Computed values

Ca3GeO5 in P-43m, No. 215
functional: vdW-DF2
volume: 15 Å³ per atom

SiH2Br2 in C2/c, No. 15
functional: rVV10
volume: 22 Å³ per atom

Co3B2 in P4/mbm, No. 127, under 6 GPa pressure
functional: PET-OMat-S (machine-learned potential)
volume: 8 Å³ per atom

Co4Al3Si in P4/mmm, No. 123
functional: PET-OMat-S (machine-learned potential)
volume: 11 Å³ per atom

TiRh7 in Fm-3m, No. 225, -2% (110) biaxial strain
functional: r2SCAN meta-GGA
volume: 13 Å³ per atom

NbSn2S2Se4 in P3m1, +1.2% biaxial strain in the (0001) plane
functional: rev-vdW-DF2
volume: 23 Å³ per atom

cabriite (Pd2CuSn), under 4 GPa pressure
functional: PET-OMat-S (machine-learned potential)
volume: 15 Å³ per atom

Si2H2Cl4 in P21/c
functional: DFT-LDA
volume: 19 Å³ per atom

LiGaSe2 in P4/nmm, Pccm order with 0% unlike pairs
functional: rev-vdW-DF2
volume: 20 Å³ per atom
expt.: LiGaSe2 (Pna21): volume 22.98 Å³/atom (diffraction)

CSe2 in C2/c, No. 15
functional: PET-OMAD-S+D3(BJ) (machine-learned potential)
volume: 24 Å³ per atom

C5H4N2O3Se2 in P-1, No. 2, under 6 GPa pressure
functional: rVV10
remark: doubtful: the cell isn't fully relaxed
volume: 10 Å³ per atom

In2Te3 in Cmc2_1, No. 36, -0.5% (001) biaxial strain
functional: BEEF-vdW
volume: 37 Å³ per atom
expt.: unstrained In2Te3 (F-43m): volume 35.18 Å³/atom (diffraction)

PdTeSe in Pmn2_1, No. 31
functional: r2SCAN meta-GGA
volume: 23 Å³ per atom

RhCu4Al5 in C2/m, No. 12
functional: r2SCAN meta-GGA
volume: 14 Å³ per atom

CdZn4SeTe4 in Cm, No. 8
functional: r2SCAN meta-GGA
volume: 29 Å³ per atom

FeCo3Pt4Ni6 in Pm, No. 6
functional: r²SCAN+rVV10
volume: 12 Å³ per atom

Ta3Ti3WIr5 in Cmm2, at 2.5 GPa
functional: PET-OMat-S (machine-learned potential)
volume: 16 Å³ per atom

Na2AgBiS4 in I-4, No. 82
functional: DFT (PBEsol)
volume: 27 Å³ per atom

CdMnSe2 in Cm, No. 8, -1.6% (001) biaxial strain
functional: DFT (PBEsol)
volume: 25 Å³ per atom

MAX-phase Ti2GaN, uniaxial strain ε = +1.6% along [1-100]
functional: r2SCAN meta-GGA
volume: 13 Å³ per atom

trigonal BaSi2 in P-3m1
functional: PET-OMAD-S (machine-learned potential)
volume: 25 Å³ per atom
expt.: volume 25.20 Å³/atom (diffraction)

KNbS3 in Pm-3m, No. 221
functional: DFT (PBEsol)
volume: 22 Å³ per atom

C4H5N3O2 in P1
functional: rVV10
volume: 9 Å³ per atom
expt.: volume 9.69 Å³/atom (105 K, diffraction)

SnCd4Se4Te in R3m, No. 160, +0.8% (0001) biaxial strain
functional: DFT (PBEsol)
volume: 24 Å³ per atom